First-principles data

According to GGA-PBE, InY$_3$N$_4$ (space group No. 15) has a mean atomic volume of 14.4 Å^3/atom.
At the PET-OMAD-S (machine-learned potential) level, Zr$_3$Pb$_2$BaO$_9$ (space group No. 38) (+2% uniaxial strain along [100]) shows a mean atomic volume of 14.7 Å^3/atom.
According to GGA-PBE, CdCaF$_4$ (space group No. 123) (-0.8% biaxial strain in the (100) plane) has a mean atomic volume of 13.7 Å^3/atom.
According to PET-OMat-S (machine-learned potential), ordered K$_2$Se$_{0.25}$S$_{0.75}$ (space group No. 221) has a mean atomic volume of 35.7 Å^3/atom.
According to SCAN, Sn3Si (space group P3m1) (-3% biaxial strain in the (0001) plane) has a mean atomic volume of 29.8 Å^3/atom.
According to optB86b-vdW, ordered Sn$_{0.125}$Ge$_{0.875}$ (space group No. 156) has a mean atomic volume of 25.3 Å^3/atom.
According to GGA-PBE, ordered Sn$_{0.25}$Si$_{0.25}$Ge$_{0.5}$O$_2$ (space group No. 2) (+1% biaxial strain in the (001) plane) has a mean atomic volume of 10.1 Å^3/atom.
At the Vashishta (force field) level, alpha-quartz SiO2 (space group P3121) shows a mean atomic volume of 12.6 Å^3/atom. Experimentally, it has a volume of 12.56 Å³/atom (298 K, diffraction).
According to MACE-MPA-0 (machine-learned potential), WO3 (space group Pm-3m) (-1% uniaxial strain along [001]) has a mean atomic volume of 14.3 Å^3/atom. Measurements on unstrained WO3 (P21/c) find a volume of 13.24 Å³/atom (diffraction).
According to GGA-PBEsol, CoBiS$_3$ (space group No. 99) (-1% uniaxial strain along [001]) has a mean atomic volume of 19.4 Å^3/atom.
At the SevenNet-l3i5 (machine-learned potential) level, In$_9$ScLa$_2$ (space group No. 164) (+3% biaxial strain in the (0001) plane) shows a mean atomic volume of 27.0 Å^3/atom.
At the Tersoff (force field) level, ordered Si$_{0.5}$Ge$_{0.5}$ (space group No. 44) shows a mean atomic volume of 21.3 Å^3/atom.
At the LDA level, PtCo (space group No. 221) shows a mean atomic volume of 12.7 Å^3/atom. When PtCo (P4/mmm) is measured, the volume is 13.34 Å³/atom (diffraction).
According to GGA-PBE, CrTiN$_2$ (space group No. 187) has a mean atomic volume of 10.4 Å^3/atom.
At the r²SCAN level, ordered Ga$_{0.75}$Al$_{0.25}$Sb (space group No. 115) shows a mean atomic volume of 29.0 Å^3/atom.
According to PBE+D3(BJ), ordered In$_{0.25}$Ga$_{0.75}$Te (space group No. 156) has a mean atomic volume of 31.0 Å^3/atom.
According to GGA-PBE, simple cubic Sn (at 1 GPa) has a mean atomic volume of 28.9 Å^3/atom. In the lab, Sn (I41/amd) at ambient pressure shows a volume of 27.06 Å³/atom (298 K, diffraction).
At the PET-MAD-S 1.6 (machine-learned potential) level, WGe2SiO8 (space group Immm) (-1.2% biaxial strain in the (001) plane) shows a mean atomic volume of 9.3 Å^3/atom.
At the PET-MAD-S 1.6 (machine-learned potential) level, ZnAu$_5$Pt$_6$ (space group No. 187) (-1.6% biaxial strain in the (10-10) plane) shows a mean atomic volume of 15.9 Å^3/atom.
At the GGA-PBEsol level, rock-salt NiO (-2% biaxial strain in the (001) plane) (remark: not the ground state) shows a mean atomic volume of 8.6 Å^3/atom. Measurements on unstrained NiO (Fm-3m) find a volume of 9.12 Å³/atom (diffraction).
At the GGA-PBE level, CdTlI$_3$ (space group No. 63) shows a mean atomic volume of 38.9 Å^3/atom.
According to GGA-PBEsol, AgCu2Sb (space group F-43m) (at 6 GPa) has a mean atomic volume of 15.4 Å^3/atom.
At the SevenNet-l3i5 (machine-learned potential) level, ordered Sn$_{0.25}$Ge$_{0.375}$Si$_{0.375}$ (space group No. 156) shows a mean atomic volume of 25.1 Å^3/atom.
According to PET-OMAD-S+D3(BJ) (machine-learned potential), AlGa$_2$As$_3$ (space group No. 156) has a mean atomic volume of 22.1 Å^3/atom.
At the GGA-PBEsol level, ZnTe (space group P63/mmc) shows a mean atomic volume of 22.9 Å^3/atom. Measurements on ZnTe (F-43m) find a volume of 28.22 Å³/atom (diffraction).
At the rSCAN level, ordered In$_{0.5}$Al$_{0.5}$P (space group No. 156) shows a mean atomic volume of 22.9 Å^3/atom.
According to LDA, Hf2Pb3C3Sn2 (space group R3m) (at 2 GPa) has a mean atomic volume of 19.9 Å^3/atom.
According to GGA-PBE, B2 KBr has a mean atomic volume of 32.9 Å^3/atom. When KBr (Fm-3m) is measured, the volume is 35.69 Å³/atom (diffraction).
At the GGA-PBEsol level, ordered Sc$_{0.5}$In$_{0.5}$N (space group No. 12) shows a mean atomic volume of 11.9 Å^3/atom.
According to PBE+U, SnNiAgO$_4$ (space group No. 74) has a mean atomic volume of 12.9 Å^3/atom.
At the GGA-PBE level, CoPtB$_2$ (space group No. 119) (+1.5% biaxial strain in the (001) plane) shows a mean atomic volume of 9.5 Å^3/atom.
At the GGA-PBEsol level, ordered Cs$_{0.5}$K$_{0.5}$Cl (space group No. 166) (+1% biaxial strain in the (0001) plane) shows a mean atomic volume of 35.8 Å^3/atom.